L12 FePd3, biaxially strained by +1.2% in the (001) plane by MEAM (force field) → V/N 14.3 Å³ per atom
KCoO2 (Cmme), -1% biaxial strain in the (110) plane by GGA-PBEsol → largest Co–ligand distance in the first coordination shell 1.735 Å, out-of-plane strain normal to (110) 0.483 %
orthorhombic Al2Pt2Gd3 (No. 57) by PBE+U → V/N 22.7 Å³ per atom
tetragonal strontium titanate (No. 140), biaxially strained by -1% in the (001) plane by GGA-PBE (remark: doubtful) → m_e* 0.66 mₑ; vs experimental value: unstrained SrTiO3 (I4/mcm): electron mass = 1.5 m_e (single crystal, quantum oscillations)
Cd4S3Se (R-3m) by GGA-PBEsol → formation energy -0.53 eV atom⁻¹
cubic BaPbO3 (Pm-3m) by GGA-PBEsol → V/N 15.8 Å³ per atom; vs experimental value: BaPbO3 (C2/m): volume = 15.47 Å³/atom (diffraction)
hexagonal HgCsBr3 (No. 186) by HSE → calculated energy gap 2.56 eV; vs experimental value: HgCsBr3 (trigonal noncentrosymmetric, P32): band gap = 3.0 eV (powder, UV-vis diffuse reflectance)
tetragonal LaTaO4 (lanthanum tantalate) (No. 115) by GGA-PBEsol → V/N 12.3 Å³ per atom; vs experimental value: LaTaO4 (Cmc21): volume = 13.61 Å³/atom (diffraction)
orthorhombic Zr2SrBaO6 (No. 38) by HSE06@PBE → calculated energy gap 5.16 eV
GaAlAsSb (Pmm2), -3% biaxial strain in the (001) plane by GGA-PBEsol (remark: without LO-TO splitting) → maximum zone-center phonon frequency (no LO-TO splitting) 360 cm⁻¹
4H-germanium by PBE0 → calculated minimum vertical band gap 1.210 eV
CaCuO2 (Cmcm) by GGA-PBE → DOS within ~0.2 eV of E_F 0.172 states/eV per atom
hexagonal WSSe (No. 187), biaxially strained by -2% in the (0001) plane by PBE+D3(BJ) (remark: without LO-TO splitting) → maximum zone-center phonon frequency (no LO-TO splitting) 434 cm⁻¹; vs experimental value: WSSe (P3m1): highest zone-centre phonon = 422 cm⁻¹ (film, 1 layer, 10 K, Raman)
trigonal Zn2BeS2Se (No. 156) by PBEsol+D3(BJ) → calculated energy gap 2.12 eV
RuIr2Co2 (I4/mmm) by MACE-MPA-0 (machine-learned potential) → second-order elastic constant C44 191.0 GPa
hexagonal ZrSc2N2S2 (No. 187) by GGA-PBE (remark: without LO-TO splitting) → maximum zone-center phonon frequency (no LO-TO splitting) 668 cm⁻¹